According to HSE06, V_O (q = 0) in Cs2TeO2F4 (No. 12) (36 atoms per supercell) has a computed largest gap near E_F of 4.958 eV and a computed gap between the highest occupied and lowest unoccupied levels of 4.958 eV. According to GGA-PBEsol, europium(II) chloride (EuCl2) (No. 62) has a unit-cell edge length a of 7.362 Å, a b-axis length of 4.401 Å, a lattice constant c of 8.831 Å, a mass density of 5.174 g/cm³, a mean nearest-neighbor separation of 2.899 Å and a minimum interatomic distance of 2.858 Å. When it is measured, a = 7.526 Å (powder XRD, on the paper's own axes) and the density is 4.9 g/cm³ (PbCl2 type, 298 K, X-ray diffraction).